compound, symmetry, case, theory, remark, theoretical energy band gap [eV], expt.
SrCaZnBiAs, Pnma, -, HSE06, -, 0.0, -
copper indium tin sulfide (Cu3In7Sn2S16), Pmm2, -, r²SCAN, -, 0.5, -
rubidium strontium rhodium arsenide (RbSrRh4As4), Cmmm, -, r²SCAN, -, 0.0, -
SrLa2O4, Pnma, -, DD-r²SCANH with spin-orbit coupling, -, 5.6, -
NaLi4, R-3m, -, r²SCAN, -, 0.0, -
SrGa4As4, P-3m1, -, evGW0, -, 0.5, -
CaHSeI, Ima2, -, DD-RSH-CAM with spin-orbit coupling, -, 5.1, -
Tl3AsTe3, R3m, -, r²SCAN+rVV10, -, 0.4, -
intermetallic BaSrPt, Pnma, NM calculation, r²SCAN, -, 0.0, -
Cs2SrPbF6, Pc, -, HSE06, -, 5.2, -
lithium tungsten oxide (Li2WO4), P-1, -, HSE06, -, 4.7, "Li2WO4 (R-3): optical gap 4.1 eV (direct allowed Tauc fit, UV-Vis Kubelka-Munk Tauc plot)"
lithium manganese copper arsenide (LiMn2CuAs2), P4_2/nmc, -, HSE06, -, 1.1, -
copper mercury iodide (Cu2HgI4), I-4, -, HSE06, -, 1.7, "Cu2HgI4 (I-42m): band gap 1.96 eV (film, optical measurement)"
ordered Ga0.25Al0.75N, P-3m1, -, HSE06, -, 4.8, "Ga0.25Al0.75N (alloy, wurtzite, P63mc): band gap 5.25 eV (film, 300 K, deep-UV photoluminescence)"
potassium sodium aluminum arsenide (K2NaAlAs2), Ibam, -, HSE06, -, 1.9, -
LiHo2In, Fm-3m, -, r²SCAN, 4f levels left out, 0.0, -
zirconium ruthenium phosphide (ZrRuP), Pnma, -, r²SCAN, -, 0.0, "band gap 0 eV (C37, a metal, no gap)"
Ba2(NO3)(OH)3, P-62m, -, DD-r²SCANH with spin-orbit coupling, -, 6.5, -
Rb2U3O8(IO3)4, P-1, -, HSE06, -, 4.1, -
ThGeO4, I4_1/a, -, HSE06, -, 6.1, -
rubidium tantalum oxide (Rb3TaO4), Cm, -, HSE06, -, 5.0, -
ScMoN2, P63/mmc, -, r²SCAN+rVV10, -, 0.0, -
AlIBr4, C2, -, HSE06, -, 2.6, -
ordered SnSe0.5S0.5, Pmc2_1, -, HSE06 with spin-orbit coupling, -, 0.9, -